DFT results

CsCd4P2As (#123) by HSE06 → E_form -0.26 eV/atom
RuB2 (Pmmn), +1% biaxial strain in the (010) plane by r²SCAN → calculated band gap Eg 0.00 eV; vs lab value: unstrained RuB2 (Pmmn): band gap 0 eV (a metal, no gap)
scheelite-type lutetium orthovanadate, strained +4.5% in shear between [100] and [001] by r²SCAN → calculated Eg^dir 2.936 eV; vs lab value: unstrained LuVO4 (I41/amd): band gap 3.87 eV (luminescence excitation spectra)
magnesium boron nitride (Mg3BN3) (#123) by LDA → second-order elastic constant C33 288.8 GPa, second-order elastic constant C44 20.61 GPa, Poisson's ratio (Hill) 0.317, polycrystalline P-wave velocity 8.358 km s⁻¹, aggregate shear-wave velocity VS 4.323 km s⁻¹, Debye temperature from elastic wave velocities 661.6 K
AgAl3As2Te2 (#115) by PET-MAD-S 1.6 (machine-learned potential) → second-order elastic constant C44 27.35 GPa, Poisson's ratio (Hill) 0.308, polycrystalline P-wave velocity 4.354 km s⁻¹, aggregate shear-wave velocity VS 2.293 km s⁻¹, Debye temperature from elastic wave velocities 255.6 K
ordered Hg0.25Cd0.75O (#47) by LDA → volume 13.0 Å³ per atom
CdIn2GeAs4 (I-42m) by HISS+SOC → calculated band gap Eg 0.76 eV
Mg6PtGa2 (#189) by r²SCAN (remark: doubtful: the k-mesh, or the interpolation on it, may be too coarse) → unit-cell parameter a 7.778 Å, c lattice constant 3.272 Å
TiGe2O6 (#162) by PBEsol → ε(0) 36.6
CaZnSi2 (#166) by PET-OMAD-S (machine-learned potential) → volume 19.1 Å³ per atom
SrPdF6 (#225) by r²SCAN → E_form -2.52 eV/atom
ordered Sn0.25Si0.75 (#59), -0.75% isotropic strain within the (010) plane by PBEsol → frequency of the lowest Γ-point optical mode (negative values denote imaginary frequencies) 67.26 cm⁻¹
Si4Se7S (P3m1) by rVV10 → volume 21.9 Å³ per atom
ordered Mg0.875Zn0.125 (#187) by PBEsol → phonon resistivity ρph perpendicular to c at T = 300 K 8.129 μΩ cm, phonon-limited resistivity along the c axis at 300 K 6.736 μΩ cm, electron-phonon coupling constant λ 0.314, electron mean free path λ (300 K) 15.74 nm
NaLiTeO4 (#82) by TASK → electron effective mass 1.00 m_0
NiPdIn4 (P4/mmm) by r²SCAN → volume 20.7 Å³ per atom
2-manganese tetraphosphide, +2% isotropic strain within the (010) plane by HSE06 → calculated Eg^dir 1.808 eV, strain-induced change in total energy 13.57 meV per atom, average in-plane stress (tensile positive) 7.236 GPa; vs lab value: unstrained MnP4 (monoclinic 8-layer (8L), C2/c): band gap 0.28 eV (single crystal, thermal gap, twice the resistivity activation energy, resistivity vs temperature)
GaB3N3As (#156) by PET-OMAD-S (machine-learned potential) → second-order elastic constant C44 127.0 GPa, Poisson's ratio (Hill) 0.298, empirically predicted hardness HV 15.23 GPa, polycrystalline P-wave velocity 8.372 km s⁻¹, aggregate shear-wave velocity VS 4.490 km s⁻¹, Debye temperature from elastic wave velocities 715.4 K
NiZnGa (Amm2) by r²SCAN+rVV10 → D(E) averaged from about 0.2 eV below to about 0.2 eV above EF 0.377 states/eV per atom
FeSi (Pm-3m), +1% biaxial strain in the (001) plane by PBEsol → volume 10.3 Å³ per atom
Ti2CuPdAl2 (#12), at the lattice parameters of Zr2CuPdAl2 by r²SCAN (remark: without LO-TO splitting) → maximum zone-center phonon frequency (no LO-TO splitting) 419 cm⁻¹
HfPdCuGa (#216) by MACE-MPA-0 (machine-learned potential) → volume 15.8 Å³ per atom
SrAgZnGa2 (I-4m2) by HSE06 → calculated band gap Eg 0.00 eV
Rb2Na2ZrS3Se (P1) by SG4 (remark: doubtful: it includes the strain energy of another functional's geometry) → E_form -1.22 eV/atom
platinum monogermanide (PtGe) (#129) by PBEsol → D(E) averaged from about 0.2 eV below to about 0.2 eV above EF 0.144 states/eV per atom, direction-averaged ωp 4.741 eV, in-plane Drude plasma frequency 4.750 eV, free-carrier plasma energy in the c direction 4.723 eV, orientation-averaged ρλ product 21.67 10⁻¹⁶ Ω m², in-plane ρ0 × λ (⊥ c) 22.17 10⁻¹⁶ Ω m²
CuIn2AsSe2 (#119), at the lattice parameters of CuIn2AsTe2 by B3PW91 → calculated band gap Eg 0.23 eV
ordered CdSe0.75S0.25 (#38) by r²SCAN → volume 29.4 Å³ per atom
Y3CuO6 (P2/m) by MS-PBEl → E_form -2.79 eV/atom
copper(II) sulfide (CuS) (#225) by HISS → calculated band gap Eg 0.00 eV
TiPtAl5 (#123) by SG4 → volume 16.2 Å³ per atom
B2CS (I-42d) by HSE06 → calculated band gap Eg 2.24 eV
Li2PbGeS3Se (#8), +2% isotropic strain within the (010) plane by HSE06 → calculated band gap Eg 2.73 eV